{"formula": "U₄ReOsAl₆", "sg": "P3̄m1", "xc": "rVV10", "formation enthalpy [eV atom⁻¹]": -0.29}
{"formula": "Ti₃Ga₂N", "sg": "P4₁32", "xc": "GGA-PBEsol", "formation enthalpy [eV atom⁻¹]": -1.03}
{"formula": "Rh₂Ag₃AuZn₆", "sg": "I4mm", "xc": "AM05", "remark": "doubtful: it includes the strain energy of another functional's geometry", "formation enthalpy [eV atom⁻¹]": -0.27}
{"formula": "Sc₅Al₃N₈", "sg": "R3̄m", "xc": "GGA-PBEsol", "formation enthalpy [eV atom⁻¹]": -1.74}
{"formula": "AgCu₃Al₂", "sg": "P3m1", "xc": "HSE", "remark": "doubtful: it includes the strain energy of another functional's geometry", "formation enthalpy [eV atom⁻¹]": -0.03}
{"formula": "Nb₅MoSn₂", "sg": "P4̄m2", "xc": "DFT-LDA", "formation enthalpy [eV atom⁻¹]": -0.22}
{"formula": "Ru₂CoCuAl₂", "sg": "P4/mmm", "xc": "GGA-PBEsol", "formation enthalpy [eV atom⁻¹]": -0.23}
{"formula": "Mg2ZnCdS3Se", "sg": "P4/mmm", "xc": "WC", "formation enthalpy [eV atom⁻¹]": -0.94}
{"formula": "Pd2In3", "sg": "P-3m1", "xc": "MACE-MPA-0 (machine-learned potential)", "formation enthalpy [eV atom⁻¹]": -0.48, "measured": "formation enthalpy -285 kJ/mol (300 K, high-temperature direct drop calorimetry)"}
{"formula": "Co₃CuAl₂", "sg": "P4mm", "xc": "r²SCAN+rVV10", "remark": "doubtful: it includes the strain energy of another functional's geometry", "formation enthalpy [eV atom⁻¹]": -0.20}
{"formula": "RuRh₂Ga₃", "sg": "P3̄m1", "xc": "MS2", "remark": "doubtful: it includes the strain energy of another functional's geometry", "formation enthalpy [eV atom⁻¹]": -0.67}
{"formula": "Hf₄TiN₄", "sg": "I4/m", "xc": "GGA-PBEsol", "formation enthalpy [eV atom⁻¹]": -1.79}
{"formula": "RbCdSbCl₆", "sg": "P312", "xc": "optPBE-vdW", "formation enthalpy [eV atom⁻¹]": -1.41}
{"formula": "HfTaSe₂Te₂", "sg": "P2/m", "xc": "HSE06+D3(BJ)", "remark": "doubtful: it includes the strain energy of another functional's geometry", "formation enthalpy [eV atom⁻¹]": -0.90}
{"formula": "NbAu2", "sg": "Cmcm", "xc": "rev-vdW-DF2", "remark": "doubtful: it includes the strain energy of another functional's geometry", "formation enthalpy [eV atom⁻¹]": -0.13}
{"formula": "Hg₂GeSiP₄", "sg": "I4̄", "xc": "GGA-PBEsol", "formation enthalpy [eV atom⁻¹]": -0.04}